{"formula": "PtCo2CuAl4", "sg": "R-3m", "case": "on the lattice of NiCo2CuAl4", "xc": "OFR2", "mean density of states in a window of roughly ±0.2 eV centred on EF [states/eV per atom]": 0.288}
{"formula": "ordered LiSn1.5Ge0.5Te3", "sg": "C2/m", "xc": "PET-OMAD-S (machine-learned potential)", "lowest ω_opt(Γ) (< 0 if imaginary) [cm^-1]": 36.57}
{"formula": "Ru2RhNi2Pt5", "sg": "R-3m", "xc": "r2SCAN-L", "remark": "doubtful: it includes the strain energy of another functional's geometry", "E_form [eV/atom]": 0.20}
{"formula": "ordered PbSnMg0.5Cd0.5S3", "sg": "C2", "case": "lattice fixed to that of Pb2Sn2MgCdSe6", "xc": "hybrid DFT (HSE06)", "remark": "doubtful: a control may not isolate what it is meant to, or may not be quite as described", "calculated energy band gap [eV]": 1.39}
{"formula": "AgSi2Sb2As", "sg": "Cc", "xc": "r2SCAN+rVV10", "mean density of states in a window of roughly ±0.4 eV centred on EF [states/eV per atom]": 0.196}
{"formula": "TaFe2P2", "sg": "P-3m1", "xc": "SevenNet-l3i5 (machine-learned potential)", "elastic tensor component C44 [GPa]": 93.89, "νH": 0.345, "polycrystalline longitudinal elastic wave velocity vl [km/s]": 5.970, "transverse sound velocity vt of the polycrystalline aggregate [km/s]": 2.904, "θD from the mean sound velocity [K]": 409.1}
{"formula": "NaCl-type LiH", "xc": "DFT (PBEsol)", "νH": 0.070, "polycrystalline longitudinal elastic wave velocity vl [km/s]": 10.76, "transverse sound velocity vt of the polycrystalline aggregate [km/s]": 7.316, "θD from the mean sound velocity [K]": 1193, "measured": "Poisson's ratio = 0.086 (polycrystal, 298 K, 7Li isotope, ultrasound), longitudinal speed of sound = 10.67 km/s (polycrystal, 298 K, 6Li isotope, ultrasound), transverse speed of sound = 6.7 km/s (polycrystal, 298 K, 7Li isotope, shock waves), Debye temperature = 1083 K (300 K, from elastic constants, from ultrasonic elastic constants)"}
{"formula": "Co7Sn", "sg": "Fm-3m", "case": "lattice fixed to that of Rh7Sn", "xc": "OFR2", "magnetic moment per atom [μB per atom]": 1.48}
{"formula": "MnScSb2", "sg": "P-3m1", "xc": "DFT (r2SCAN)", "E_form [eV/atom]": -0.64}
{"formula": "ordered NbPtS3Te0.5Se0.5", "sg": "Cm", "xc": "DFT (r2SCAN)", "mean density of states in a window of roughly ±0.4 eV centred on EF [states/eV per atom]": 0.358}
{"formula": "TiCr2Pd9", "sg": "P4/mmm", "xc": "DFT (PBEsol)", "E_form [eV/atom]": -0.27}
{"formula": "MoCo4Al5", "sg": "P4/mmm", "case": "+2.4% biaxial strain in the (001) plane, other dimensions held", "xc": "DFT (PBEsol)", "mean density of states in a window of roughly ±0.2 eV centred on EF [states/eV per atom]": 0.711, "E_strained − E_unstrained [meV/atom]": 17.75, "mean in-plane stress σ∥ (positive = tensile) [GPa]": 9.333}
{"formula": "NaAuSe", "sg": "P63/mmc", "xc": "PET-MAD-S 1.6 (machine-learned potential)", "remark": "without LO-TO splitting", "highest phonon wavenumber at q = 0 (without LO–TO splitting) [cm^-1]": 162}
{"formula": "ScMnSnN", "sg": "P-6m2", "xc": "DFT (PBEsol)", "magnetic moment per atom [μB per atom]": 0.76}
{"formula": "Ba4Bi2Se", "sg": "I4/mmm", "xc": "mBEEF", "me* [mₑ]": 0.13}
{"formula": "V2GeO6", "sg": "C2/m", "case": "spins ferromagnetic", "xc": "WC", "remark": "doubtful: the average over energy may be far from the value at the Fermi level itself, and can even change the other way", "mean density of states in a window of roughly ±0.4 eV centred on EF [states/eV per atom]": 0.528}
{"formula": "Pb4CdS5", "sg": "Immm", "xc": "PET-OMat-S (machine-learned potential)", "bulk modulus B0 [GPa]": 54}
{"formula": "ZnAl2SnN4", "sg": "Cm", "xc": "DFT (PBEsol)", "highest Γ-point phonon frequency of the simulation cell [cm^-1]": 696.1, "relative energy vs. the Pm ordering with 46% heteroatomic pairs [meV/atom]": -23.31}
{"formula": "YGe2", "sg": "I41/amd", "case": "(001) biaxial strain, ε∥ = +2%, ε⊥ = 0", "xc": "DFT (PBEsol)", "mean density of states in a window of roughly ±0.2 eV centred on EF [states/eV per atom]": 0.341, "E_strained − E_unstrained [meV/atom]": 9.390, "mean in-plane stress σ∥ (positive = tensile) [GPa]": 3.362}
{"formula": "NaRuBi2O6", "sg": "R3", "xc": "DFT (PBEsol)", "D_calc [g/cm^3]": 7.835, "⟨dNN⟩ [Å]": 2.064, "lattice parameter a [Å]": 5.672, "length of lattice vector c [Å]": 14.56, "average of the 6 shortest interatomic distances from the Na site [Å]": 2.355}
{"formula": "Co3Cu2Pd2Ni", "sg": "P-4m2", "xc": "v2-sregTM", "mean density of states in a window of roughly ±0.2 eV centred on EF [states/eV per atom]": 0.836, "electron spin polarization in an energy window around EF [%]": -65.55, "largest single-site spin moment (m_max) [μ_B]": 1.989}
{"formula": "HfPt2Se5Te", "sg": "P3m1", "case": "under biaxial strain of -0.75% in the (0001) plane", "xc": "MS-B86bl", "mean density of states in a window of roughly ±0.2 eV centred on EF [states/eV per atom]": 0.121}
{"formula": "UCo2Ni2Sn", "sg": "Imm2", "xc": "DFT (PBEsol)", "first-shell Sn bond distance (max.) [Å]": 2.998}
{"formula": "1T-PtS2", "case": "+1.12% shear, axes [1-100] and [0001]", "xc": "HSE06+D3", "calculated energy band gap [eV]": 1.32, "measured": "unstrained PtS2 (P-3m1): band gap = 0.95 eV (layer-type structure)"}